First-principles data

According to DFT-PBEsol, HfZr5N6 (P-6m2) has a bulk modulus of 267 GPa.

At the BLYP level, ordered In0.125Ga0.375Al0.5P (R3m) shows a calculated lowest direct band-gap energy E_dir of 1.397 eV.

At the DFT-HSE06 level, Mg3BN3 (P63/mmc) shows a V/N of 12.4 Å³/atom. Measurements on Mg3BN3 (P63/mmc) find a volume of 12.46 Å³/atom (diffraction).

According to DFT-PBEsol, ordered Mg0.2Zn0.8Se0.6Te0.4 (Cm) (remark: without LO-TO splitting) has an ω_max(Γ) of 291 1/cm.

At the HISS level, SnSi2P3 (P1) (remark: doubtful: it includes the strain energy of another functional's geometry) shows an E_mix (ref. SnP and SiP, both R3m) of 22.73 meV/atom.

At the DFT-r2SCAN level, RbLiBr2 (Immm) (-1.5% uniaxial strain along [100]) shows a unit-cell edge length a of 4.239 Å, a b-axis lattice constant of 7.538 Å, a c-axis lattice parameter of 15.68 Å, a crystallographic density D_x of 3.344 g/cm³, a mean NN distance of 2.750 Å and a shortest bond length from Br to its first coordination sphere of 2.503 Å.

At the WC level, Pb3CdSn2Te6 (Amm2) shows an electronic density of states near the Fermi level (within about 0.4 eV) of 0.141 states/eV per atom.

At the DFT (LDA) level, RbNaS (P4/nmm) (uniaxially strained by -0.5% along [001]) shows a V/N of 25.8 Å³/atom. As measured, unstrained RbNaS (P4/nmm) has a volume of 27.78 Å³/atom (diffraction).

According to DFT-r2SCAN, MgZn2O3 (I-4m2) (at a pressure of 8 GPa) has a unit-cell edge length a of 3.191 Å, a c-axis lattice parameter of 13.26 Å, a crystallographic density D_x of 4.995 g/cm³, a mean NN distance of 1.937 Å, a shortest bond length from Zn to its first coordination sphere of 1.946 Å and a longest Zn bond length in the first coordination shell of 1.949 Å.

According to DFT-PBEsol, AuInSn (F-43m) has an electronic density of states near the Fermi level (within about 0.2 eV) of 0.345 states/eV per atom, an average electron speed at the Fermi level of 10.67 10⁵ m/s, a modulus of rigidity (Hill average) of 16.93 GPa, a Young's modulus E in the Hill approximation of 47.23 GPa, an elastic constant C11 of 99.58 GPa and an elastic constant C12 of 62.77 GPa.

According to DFT-PBEsol, In6P4SbAs (Cm) ((010) biaxial strain, ε = -1.5%) has a V/N of 26.8 Å³/atom.

According to DFT-PBEsol, RuPt3 (Pm-3m) has a V/N of 14.6 Å³/atom.